A 2D sheet of molybdenum disulfide was studied in DFT-PBE, where its mean distance to the nearest neighbour equals 2.431 Å, its height between the outermost atoms equals 3.175 Å, its lattice constant a equals 3.188 Å and its mean distance from the Mo site to its 6 nearest neighbours equals 2.431 Å.
orthorhombic IrCuAl2 (space group No. 65) was studied in SevenNet-l3i5 (machine-learned potential) (remark: without LO-TO splitting), where its top optical phonon equals 383 cm-1.
ScAlN2 (space group P3m1) (+1.2% uniaxial strain along [11-20]) was studied in DFT-HSE06, where its theoretical band gap equals 4.38 eV.
hexagonal ordered PtSb0.5As0.5 (space group No. 187) (-2% isotropic strain within the (0001) plane) was studied in DFT-PBEsol, where its strain normal to the (0001) plane equals 2.253 %.
hexagonal tantalum nitride (space group No. 194) (at the lattice parameters of MoN) was studied in RPBE, where its density of states within about 0.2 eV of the Fermi level equals 0.284 states/eV per atom.
rhombohedral YSc2Al2N5 (space group No. 160) was studied in DFT-PBEsol (remark: doubtful: the gap is so narrow that the bands may be inverted), where its mean electron mass equals 0.30 m_e.
monoclinic TaWSe4 (space group No. 10) was studied in rev-vdW-DF2, where its volume equals 21.1 Å³/atom.
Within r2SCAN+D4, InAlSb2 (space group R-3m) is found to have a density of states within about 0.2 eV of the Fermi level of 0.582 states/eV per atom and a mean Fermi velocity of 7.597 10⁵ m/s.
When unstrained ZnO (P63mc) is measured, the volume is 11.90 Å³/atom (298 K, diffraction). Within PET-OMAD-S (machine-learned potential), zincite (zinc oxide) (-3% isotropic strain within the (11-20) plane) is found to have a volume of 11.5 Å³/atom.
SrCaCu2Sb2 (space group P-3m1) (-1% uniaxial strain along [0001]) was studied in DFT-PBE, where its volume equals 25.0 Å³/atom.
Within SevenNet-l3i5+D3(BJ) (machine-learned potential), La4ZrSi2O12 (space group R-3) (-1.6% biaxial strain in the (0001) plane) is found to have an energy relative to the unstrained cell of 5.780 meV/atom and a mean in-plane stress, positive in tension of -4.939 GPa.
monoclinic Ta5TiC6 (space group No. 12) (-1.2% isotropic strain within the (001) plane) was studied in DFT-PBEsol, where its lattice constant a equals 13.46 Å, its lattice constant b equals 3.091 Å, its lattice constant c equals 6.297 Å, its density equals 13.33 g/cm³, its mean distance to the nearest neighbour equals 2.170 Å and its shortest distance from Ti to its first shell of neighbours equals 2.168 Å.